First-principles data

* AgC4N3 [No. 46]: r2SCAN+D3(BJ) atomic volume 15.0 Å3/atom
* PtNiSi [No. 156]: N12 atomic volume 13.0 Å3/atom
* KH2N [No. 11]: AM05 atomic volume 13.6 Å3/atom [experiment: volume 13.86 Å³/atom (diffraction)]
* zinc-blende ZnS [No. 216], [001] axis strained uniaxially by +2%: r2SCAN atomic volume 19.7 Å3/atom [experiment: unstrained ZnS (F-43m): volume 19.09 Å³/atom (diffraction)]
* Ga6NP4As [No. 156]: LAK (remark: doubtful: the cell isn't fully relaxed) atomic volume 19.9 Å3/atom
* HfSe2 [No. 166], at 2 GPa: rev-vdW-DF2 atomic volume 24.2 Å3/atom
* wurtzite CdSe, under biaxial strain of -0.8% in the (11-20) plane: r2SCAN atomic volume 28.7 Å3/atom [experiment: unstrained CdSe (P63mc): volume 28.05 Å³/atom (diffraction)]
* Ca2Rh2Ag [C2/m]: SCAN+rVV10 atomic volume 20.7 Å3/atom
* ordered Sc0.5Ga0.5N [No. 10]: HSE06 atomic volume 10.4 Å3/atom
* GaAlPSb [No. 26]: AM05 atomic volume 24.4 Å3/atom
* HfZr2O6 [No. 8]: PBEsol atomic volume 13.5 Å3/atom
* Mg3InN [No. 221]: HSE06 atomic volume 16.6 Å3/atom
* K2CaCdSb2 [No. 115]: PBEsol atomic volume 33.6 Å3/atom
* ZnHfSb [No. 129]: PET-OMAD-S (machine-learned potential) atomic volume 20.6 Å3/atom
* W3MoSi2C6 [No. 156]: LDA atomic volume 11.6 Å3/atom
* SnPbSeTe [Pmm2]: SevenNet-l3i5 (machine-learned potential) atomic volume 32.7 Å3/atom
* Cs2CoCl5F [No. 107]: PBEsol atomic volume 27.5 Å3/atom
* BaRuAsO6 [No. 149]: r2SCAN+rVV10 (remark: not the ground state) atomic volume 14.2 Å3/atom
* Hf2CuAl [Amm2]: r2SCAN+SOC atomic volume 17.9 Å3/atom
* YSc3 [No. 194]: PBEsol atomic volume 25.5 Å3/atom
* TiAg2Sb [No. 123]: HSE06 atomic volume 18.5 Å3/atom
* MnFeSn2 [No. 225]: HSE12s atomic volume 21.0 Å3/atom
* BaAg2SnS2Se2 [C2]: HSE06 atomic volume 27.3 Å3/atom
* As2GaN3 [No. 156]: HISS (remark: doubtful: it relaxed to a cell whose proportions differ from the given one's by over 8%) atomic volume 17.8 Å3/atom